{"formula": "Na2FeGeS4", "sg": "I-4", "xc": "r2SCAN", "cell length a [Å]": 6.292, "unit cell dimension c [Å]": 9.255}
{"formula": "CsGdZnTe3", "sg": "Cmcm", "xc": "PBEsol", "cell length a [Å]": 4.372, "b lattice parameter [Å]": 16.79, "unit cell dimension c [Å]": 11.58, "observed": "a = 4.416, b = 16.715, c = 11.699 Å (153 K, diffraction, on the paper's own axes)"}